Computed values

Calculations on Cd2SeI2 (Cmc21, no. 36) with hybrid DFT (HSE06) yield a calculated direct band gap of 2.46 eV and a calculated band gap with SOC of 2.18 eV.
With DFT (r2SCAN), we obtain for CaMg3Nb5 (Cm, no. 8) a magnetic moment of 0.00 Bohr magnetons per atom.
Calculations on MgPdBi2 (Cmce) with r2SCAN+rVV10 yield a crystal density of 9.33 g/cm³, a decomposition energy (negative if stable) of 95 meV atom⁻¹, a cohesive energy of 3.11 eV atom⁻¹ and a total DOS at the Fermi energy of 0.47 per eV per atom.
With PBEsol+DMFT at 600 K with a fixed double counting, paramagnetic, we obtain for LiCr4GaC2 (Pmma, no. 51) (double counting: fixed, bands: pbesol, kelvin: 600) a DMFT-calculated electronic gap of the paramagnet of 0.0 eV, an effective mass enhancement from dynamical mean-field theory of 1.59, a DMFT electronic specific heat coefficient per formula unit of 32.5 mJ/(mol K²), a largest screened local moment along one axis from paramagnetic DMFT of 0.70 Bohr magnetons and a highest DMFT-calculated instantaneous local moment along the quantization axis of 2.15 Bohr magnetons.
Calculations on a Ba3SrLa4V8O24(112) slab (P4/mmm, no. 123) with DFT (r2SCAN) (remark: may be polar) yield a specific surface energy of 1.23 J m-2.
In the lab, CsAuBr3 (I4/mmm) shows a band gap of 1.6 eV (optical measurement). With hybrid DFT (HSE06), we obtain for tetragonal CsAuBr3 perovskite (I4/mmm, no. 139) a calculated bandgap of 0.74 eV.
Calculations on B2S3 (boron trisulfide) (Cm, no. 8) with derived from G₀W₀@HSE06 yield an Eg(G0W0) − Eg(HSE06) of 1.15 eV.
Calculations on Hf2CO2 (P63/mmc, no. 194) with r2SCAN+rVV10 yield a heat of formation of -2.46 eV atom⁻¹.
Calculations on BaMoS3 (Pnma, no. 62) with DFT (r2SCAN) yield a largest atomic magnetic moment of 1.05 Bohr magnetons, a magnetisation μ0M of 0.14 T, a magnitude of the spin polarization at the Fermi level of 75 % and an E(lowest non-FM order) − E(FM) of 8 meV per magnetic atom.
With r2SCAN+rVV10, we obtain for Mg3O2S (Immm, no. 71) a calculated bandgap of 4.21 eV.
With DFT (r2SCAN), we obtain for Fe2Al2Si3 (P1, no. 1) a crystal density of 4.12 g/cm³, a decomposition energy (negative if stable) of 63 meV atom⁻¹ and a cohesive energy of 4.55 eV atom⁻¹.
With r2SCAN+rVV10, we obtain for Li3CaCuTe3 (P21/m, no. 11) a volume per atom of 23.7 Å^3/atom.
Calculations on BaVRuH6 (Cc, no. 9) with r2SCANh yield a calculated direct band gap of 1.94 eV, a crystal density of 4.69 g/cm³ and a decomposition energy (negative if stable) of 34 meV atom⁻¹.
Calculations on CuMg2NiO4 (Imma) with hybrid DFT (HSE06) yield a heat of formation of -1.91 eV atom⁻¹.
Calculations on eta-Ta2N3 with DFT (r2SCAN) yield a volume per atom of 9.9 Å^3/atom.
With DFT (r2SCAN), we obtain for TaW7 (P4/mmm, no. 123) a magnetic moment of 0.00 Bohr magnetons per atom.
With derived from r2SCAN and from the RPA on formation and cohesion (on r2SCAN's orbitals), we obtain for iron pyrite (ferrous disulfide) a RPA formation energy minus that of the density functional of -0.06 eV atom⁻¹.
With r2SCAN+rVV10, we obtain for Pt2ZnIn (I4/mmm) a calculated bandgap of 0.00 eV.
With r2SCAN+U, we obtain for Na2FeAlMo2O10 (P-1, no. 2) a heat of formation of -2.14 eV atom⁻¹.
With DFT (r2SCAN), we obtain for ZnMoN2 (R3m, no. 160) an elastic shear modulus of 121 GPa and a Young's modulus of elasticity of 313 GPa.
Calculations on Ba5Ti8ReO23 (P1, no. 1) with r2SCAN+U yield a heat of formation of -3.22 eV atom⁻¹.
With DFT (r2SCAN), we obtain for Cs2Se2O7 (C2/c, no. 15) a heat of formation of -1.22 eV atom⁻¹.
With r2SCAN+U, we obtain for Cs12Ba6MnMo11O48 (P1, no. 1) a volume per atom of 19.7 Å^3/atom.
When CdTe (zincblende, F-43m) is measured, the formation enthalpy is -22.1 kcal/mol. With r2SCAN+rVV10, we obtain for hexagonal cadmium(II) telluride a heat of formation of -0.52 eV atom⁻¹.
Calculations on LaCo2AlO5 (P63/mmc) with r2SCAN+U yield a calculated direct band gap of 2.66 eV.
Calculations on Be4P2S (I-4m2) with DFT (r2SCAN) yield a magnetic moment of 0.00 Bohr magnetons per atom.
Calculations on AlSi6 (Pmma, no. 51) with DFT (r2SCAN) yield a volume per atom of 19.9 Å^3/atom.
With DFT (r2SCAN), we obtain for ZrFe2Co6Al3 (Immm, no. 71) a magnetic moment of 0.92 Bohr magnetons per atom.
Calculations on HfTi2O6 (P21/c) with r2SCAN+rVV10 yield a heat of formation of -3.52 eV atom⁻¹.
With r2SCAN+rVV10, we obtain for VPt2Sb3 (Cm, no. 8) a crystal density of 10.61 g/cm³, a decomposition energy (negative if stable) of 65 meV atom⁻¹, a cohesive energy of 4.73 eV atom⁻¹ and a total DOS at the Fermi energy of 0.35 per eV per atom.
With HSE06 fit to orders, Monte Carlo, we obtain for Cr2ZrGeTe6 (Fdd2) (transition: Curie) a Curie point from an HSE06 fit to magnetic orderings of 145 K.
Calculations on a MnFe3Al(12-3) slab (P21/c, no. 14) with DFT (r2SCAN) yield a specific surface energy of 2.11 J m-2.